Calculated properties

Li2GdPb6 (F-43m); r²SCAN; volume: 27.9 Å³ per atom
Li4MgOsO6 (lithium magnesium osmium oxide) (No. 5); r²SCAN (remark: the magnetic order is undecided); net magnetic moment: 0.00 μB per atom
SrIr4B4 (P42/n); r²SCAN; net magnetic moment: 0.00 μB per atom
NaGaSiS4 (No. 82); HSEsol; formation energy: -0.96 eV per atom
arsenic (As) (No. 164); r2SCAN+rVV10; volume: 20.0 Å³ per atom [measured: As (R-3m): volume 21.33 Å³/atom (78 K, diffraction)]
CaCoRh2Si2 (calcium cobalt rhodium silicide) (No. 65); r²SCAN; energy above competing phases: 98 meV/atom
Cs3Mo2F9 (cesium molybdenum fluoride) (No. 160); r²SCAN; net magnetic moment: 0.00 μB per atom
ZrRuAl (Cmcm); r²SCAN; density: 7.30 g/cm³; energy above competing phases: 75 meV/atom; cohesive energy: 5.84 eV/atom; states at Fermi level: 0.73 per eV per atom
RhTe3 (rhodium telluride) (No. 58); PBEsol; density: 8.07 g/cm³; states at Fermi level: 0.13 per eV per atom
Nb2N (Pnnm), no spin; r²SCAN; calculated band gap: 0.00 eV [measured: Nb2N (hexagonal, P63/mmc): band gap 0 eV (a metal, no gap)]
Be2I3Br (P21); r2SCAN+rVV10; bulk modulus: 17 GPa
RbK3Cl4 (rubidium potassium chloride) (No. 87); r2SCAN+rVV10; volume: 33.4 Å³ per atom
RbPdCrF6 (rubidium palladium chromium fluoride) (No. 74); r2SCAN+U fit to orders, Monte Carlo; Curie temperature by the fit to orders: 52 K
stannite CZGeS (No. 121); DD-r2SCANH with spin-orbit coupling; excess of the least direct gap over the band gap by DD-r2SCANH: 0.00 eV
CoAsS6 (No. 173); PBE; volume: 23.3 Å³ per atom
Cs3Mo2Br9 (P-3m1); r2SCAN+U; net magnetic moment: 0.00 μB per atom
BeWCl5 (beryllium tungsten chloride) (No. 12); r2SCAN+U+rVV10; net magnetic moment: 0.00 μB per atom
CuInP2Se6 (P31c); PBE; volume: 27.8 Å³ per atom
Cr2TaO6 (P21); r2SCAN+U; largest atomic moment: 2.17 μB; magnetisation: 0.62 T; lead of parallel spins over the best other order: 3.8 meV per magnetic atom
K2AgVS4 (Fddd); r2SCAN+rVV10; density: 2.99 g/cm³; energy above competing phases: -12 meV/atom; cohesive energy: 3.89 eV/atom
Gd2Ni intermetallic (No. 62); PBE; net magnetic moment: 0.00 μB per atom
CsTaSe3 (cesium tantalum selenide) (No. 194); HSE06; formation energy: -1.09 eV per atom
YAgO2 (yttrium silver oxide) (No. 194); r²SCAN; volume: 16.5 Å³ per atom
K2SnP2 (potassium tin phosphide) (No. 72); PBE; net magnetic moment: 0.00 μB per atom